Computed values

BaMgIn3 (I-4m2), at 3 GPa
functional: DFT-r2SCAN
unit-cell edge length a: 4.726 Å
lattice parameter c: 12.37 Å
density ρ: 6.085 g/cm³
average nearest-neighbor distance ⟨d_NN⟩: 3.010 Å
shortest In–X distance (X in the first shell): 2.810 Å
longest center-to-vertex distance in the In coordination polyhedron: 2.903 Å

Ba2CuPt (R3m), -2.25% equibiaxial strain in (0001)
functional: DFT-r2SCAN
unit-cell edge length a: 4.396 Å
lattice parameter c: 25.61 Å
density ρ: 6.200 g/cm³
average nearest-neighbor distance ⟨d_NN⟩: 2.905 Å
shortest Pt–X distance (X in the first shell): 2.538 Å
longest center-to-vertex distance in the Pt coordination polyhedron: 2.538 Å

CdZnSnO4 (Pmma)
functional: DFT-r2SCAN
unit-cell edge length a: 6.186 Å
lattice parameter b: 3.262 Å
lattice parameter c: 8.966 Å
density ρ: 6.618 g/cm³
average nearest-neighbor distance ⟨d_NN⟩: 2.035 Å
shortest Sn–X distance (X in the first shell): 1.979 Å

C9H8INO2S (P-1), at 1.5 gigapascals
functional: r2SCAN+D3(BJ)
unit-cell edge length a: 4.067 Å
lattice parameter b: 8.938 Å
lattice parameter c: 13.32 Å
density ρ: 2.240 g/cm³
average nearest-neighbor distance ⟨d_NN⟩: 1.243 Å
shortest H–X distance (X in the first shell): 1.086 Å
lab value: C9H8INO2S (P-1): a = 4.313, b = 9.435, c = 13.821 Å (298 K, on the paper's own axes)

Cu5Fe3 (P2/m), at 8 gigapascals
functional: DFT-PBEsol
remark: doubtful
unit-cell edge length a: 5.030 Å
lattice parameter b: 3.436 Å
lattice parameter c: 5.045 Å
density ρ: 9.243 g/cm³
average nearest-neighbor distance ⟨d_NN⟩: 2.438 Å
shortest Fe–X distance (X in the first shell): 2.405 Å

hcp Al (P63/mmc)
functional: DFT-PBEsol
unit-cell edge length a: 2.841 Å
lattice parameter c: 4.670 Å
density ρ: 2.744 g/cm³
average nearest-neighbor distance ⟨d_NN⟩: 2.841 Å
lab value: Al (fcc, Fm-3m): density 2.7 g/cm³

C4H10N2S4 (P21/c), at 2 gigapascals
functional: r2SCAN+D3(BJ)
unit-cell edge length a: 3.797 Å
lattice parameter b: 9.329 Å
lattice parameter c: 12.43 Å
density ρ: 1.624 g/cm³
average nearest-neighbor distance ⟨d_NN⟩: 1.217 Å
shortest H–X distance (X in the first shell): 1.021 Å

MgCdTe2 (Amm2)
functional: DFT-HSE06
unit-cell edge length a: 4.655 Å
lattice parameter b: 9.321 Å
lattice parameter c: 12.99 Å
density ρ: 4.617 g/cm³
average nearest-neighbor distance ⟨d_NN⟩: 2.814 Å
shortest Te–X distance (X in the first shell): 2.800 Å